First-principles data

DFT (r2SCAN) predicts that HoMgPdH (space group P-62m) (remark: 4f moments left out) has a net spin moment of 0.0 μB/atom.
hybrid DFT (HSE06) gives monoclinic NH$_{4}$Cu$_{2}$F$_{5}$ (space group Cc) a heat of formation of -1.4 eV per atom.
DFT-PBE gives marcasite-type ruthenium diphosphide (space group Pnnm) a net spin moment of 0.0 μB/atom.
DFT-PBE gives CaOs4B4 (space group P42/n) (no spin) a mass density of 12.21 g cm⁻³, an atomization energy per atom of 6.99 eV per atom and a N(E$_{F}$) of 0.89 per eV per atom.
r2SCAN+U predicts that orthorhombic nickel rhodite (NiRh$_{2}$O$_{4}$) (space group Imma) has a V/N of 11 Å^3/atom.
a learned potential, harmonic, on a structure that the potential relaxed and DFT didn't gives orthorhombic Lu$_{2}$MgSe$_{4}$ (space group Imma) (element: Mg) a minimum optical mode frequency at Γ from a machine-learning force field (MLFF, imaginary modes negative) of 48 cm⁻¹, a highest Γ-point phonon frequency without LO-TO splitting (machine-learning potential) of 238 cm⁻¹, a minimum phonon frequency over cell-doubling q-points with a machine-learned interatomic potential (negative values denote imaginary frequencies) of 36 cm⁻¹, a largest imaginary phonon frequency from a machine-learning potential (given as negative, 0 if none) of 0 cm⁻¹, a highest phonon frequency from a machine-learned interatomic potential of 281 cm⁻¹ and an average phonon frequency from a machine-learning interatomic potential of 139 cm⁻¹.
r2SCAN+D4 gives monoclinic (C$_{3}$N$_{3}$Cl$_{3}$)(Cl$_{2}$)$_{2}$ (space group Cm) a heat of formation of -0.1 eV per atom.
DFT-PBE gives cubic cadmium sulfide (CdS) (space group Pm$\bar{3}$n) a net spin moment of 0.0 μB/atom.
r2SCAN+rVV10 gives rhombohedral Sc$_{2}$CSe (space group R$\bar{3}$m) a mass density of 4.64 g cm⁻³, an atomization energy per atom of 6.12 eV per atom and a N(E$_{F}$) of 0.05 per eV per atom.
DFT (r2SCAN) predicts that triclinic PdRu(SO$_{4}$)$_{3}$ (space group P$\bar{1}$) has a mass density of 3.69 g cm⁻³ and an atomization energy per atom of 4.30 eV per atom.
hybrid DFT (HSE06) predicts that orthorhombic Cs$_{2}$PdSb$_{2}$ (space group Cmcm) has a calculated minimum direct band gap of 1.52 eV.
DFT (r2SCAN) gives orthorhombic CaCl2 (space group Pnnm) a net spin moment of 0.0 μB/atom.
r2SCAN+rVV10 gives LiTlSe2 (space group P-3m1) a heat of formation of -0.6 eV per atom.
DFT (r2SCAN) predicts that tetragonal yttrium nickel borocarbide (YNi$_{2}$B$_{2}$C) (space group I4/mmm) has an incompressibility of 194 GPa. As measured, YNi2B2C (I4/mmm) has a bulk modulus of 201.6 GPa (single crystal, 77 K, from ultrasonic single-crystal elastic constants).
DFT (r2SCAN) gives Y7Rh3 (space group P63mc) a V/N of 26 Å^3/atom.
DFT (r2SCAN) gives rhombohedral Mg$_{2}$AlNbO$_{6}$ (space group R32) a heat of formation of -3.0 eV per atom.
r2SCANh predicts that trigonal PbBeO$_{2}$ (space group P3$_{1}$21) has a calculated energy band gap of 2.6 eV.
DFT (r2SCAN) gives monoclinic SrAlBO$_{4}$ (space group P2$_{1}$/c) a heat of formation of -3.1 eV per atom.
r2SCAN+rVV10 gives monoclinic Na$_{2}$Bi$_{2}$Al$_{3}$F$_{17}$ (space group C2/m) a heat of formation of -3.3 eV per atom.
r2SCAN+rVV10 predicts that orthorhombic Cs$_{2}$Pt$_{3}$S$_{4}$ (space group Fmmm) has a mass density of 6.90 g cm⁻³, a decomposition energy ΔE$_{d}$ (compound minus competing phases) of -18 meV atom⁻¹ and an atomization energy per atom of 4.46 eV per atom.
DFT (r2SCAN) gives hexagonal Zr$_{2}$FeNiSi$_{2}$ (space group P$\bar{6}$2m) (no spin) a heat of formation of -0.7 eV per atom.
DFT (LDA) gives hexagonal ThRu$_{3}$Si$_{2}$ (space group P6/mmm) (compare: mixture) a volume V calculated within the local density approximation (LDA) of 15.79 Å^3/atom and a formation energy in the local density approximation of -0.743 eV per atom.
r2SCAN+U gives monoclinic Fe$_{2}$VO$_{5}$F (space group Cc) a V/N of 10 Å^3/atom.
r2SCAN+U predicts that orthorhombic BaY$_{2}$NiO$_{5}$ (space group Immm) has a V/N of 14 Å^3/atom. In experiments on BaY2NiO5 (Immm), the volume is 13.63 Å³/atom (294 K, diffraction).